First-principles data

BiGa3O6 (C2/c, No. 15) by r2SCAN+rVV10 => magnetic moment 0.00 μB per atom
monoclinic CuF2(100) surface by r2SCAN meta-GGA => surface energy 0.28 J/m²
MnAlZrO5 (Cc, No. 9) by r2SCAN+U => density 4.87 g/cm³, energy above competing phases 161 meV/atom
Mn3Ru3Sn2 (P-6m2) by r2SCAN meta-GGA => largest atomic moment 3.66 μB, magnetisation 0.00 T, size of the spin polarisation at Fermi level 0.00 %, lead of parallel spins over the best other order -75 meV per magnetic atom
SiO2 (Pa-3) by r2SCAN0 => volume 15.5 Å³ per atom; vs experiment: SiO2 (P3221): volume = 12.54 Å³/atom (diffraction)
Lu6CdSnO12 (R3) by HSE06 hybrid DFT => calculated band gap with spin-orbit coupling 4.78 eV, density 9.10 g/cm³, energy above competing phases 50 meV/atom
Sc3Zr4S7 (P-6, No. 174) by r2SCAN+rVV10 => bulk modulus 128 GPa
PrCoO3 (Cmcm, No. 63) by r2SCAN+U (remark: 4f moments left out) => magnetic moment 0.00 μB per atom
ZrOTe (P4/nmm) by r2SCAN+rVV10 => volume 19.9 Å³ per atom
BaMgGe (P4/nmm, No. 129) by r2SCAN meta-GGA => density 4.51 g/cm³, energy above competing phases -102 meV/atom, cohesive energy 3.19 eV/atom, states at Fermi level 0.08 per eV per atom; vs experiment: density = 4.54 g/cm³ (anti-PbFCl type, directly measured density)
Mn3Se2S (P63/mmc, No. 194) by r2SCAN+rVV10 => largest atomic moment 4.27 μB, magnetisation 0.00 T, lead of parallel spins over the best other order -205 meV per magnetic atom
CuIn3Si2 (Pbcm, No. 57) by r2SCAN meta-GGA => density 5.85 g/cm³, energy above competing phases 79 meV/atom, cohesive energy 3.36 eV/atom, states at Fermi level 0.28 per eV per atom
BaGa12O19 (P63mc, No. 186) by r2SCAN meta-GGA => volume 10.5 Å³ per atom
Ge5OSe4 (P-3) by r2SCAN+rVV10 => formation energy -0.43 eV per atom
MnTiF6 (R-3, No. 148) by r2SCAN+U => shear modulus 21 GPa, Young's modulus 42 GPa
La2VO5 (I41/amd, No. 141) by r2SCAN+U => density 4.68 g/cm³, energy above competing phases 241 meV/atom
Li15PdTe8 (F-43m, No. 216) by r2SCAN meta-GGA => bulk modulus 28 GPa
CrRuO5 (P4/n, No. 85) by HSE06+D3 => largest atomic moment 0.81 μB, magnetisation 0.00 T
CoFeVO5 (Pnma) by r2SCAN+U => calculated least direct gap 2.10 eV
Y2Sc3P3 (C2/m, No. 12) by r2SCAN+rVV10 (remark: the magnetic order is undecided) => magnetic moment 0.04 μB per atom
BaCoGaN2 (C2/c, No. 15) by r2SCAN meta-GGA => density 6.13 g/cm³, energy above competing phases 178 meV/atom, cohesive energy 4.25 eV/atom
Ta2NiO4Se2 (C2/c, No. 15) by r2SCAN meta-GGA => volume 15.6 Å³ per atom
Ni3RuSb3 (Cmcm, No. 63) by r2SCAN+rVV10 => density 9.28 g/cm³, energy above competing phases 43 meV/atom, cohesive energy 4.45 eV/atom, states at Fermi level 0.52 per eV per atom
Mn3MoN4 (I-42m, No. 121) by r2SCAN meta-GGA (remark: not an altermagnet) => spin polarisation of a current along its best direction 0.00 %, largest altermagnetic splitting 0.00 eV, mean altermagnetic splitting 0.000 eV